{"formula": "orthorhombic CoMoP", "sg": "Pnma, No. 62", "xc": "HISS", "calculated band gap [eV]": 0.00}
{"formula": "tetragonal digallium pentatelluride", "sg": "I4/m, No. 87", "measured": "Ga2Te5 (I4/m): smallest direct gap = 1.36 eV (film, optical absorption corrected for scattering)", "xc": "evGW0@r²SCAN", "calculated widest gap near the Fermi level [eV]": 1.685, "calculated gap between filled and empty levels [eV]": 1.685}
{"formula": "rhombohedral Al₂Bi₂SrO₇", "sg": "R32, No. 155", "case": "Ge_Al, 1 in 8", "xc": "M05-2X", "calculated widest gap near the Fermi level [eV]": 4.485, "net spin moment of the cell [μB]": 1, "largest spin moment on one atom [μB]": 0.091}
{"formula": "Ca6YSe8", "sg": "Fm-3m", "case": "neutral H interstitial, 30-atom cell, from the pure elements", "xc": "r²SCAN+D3(BJ)-ATM", "formation energy [eV]": -0.48}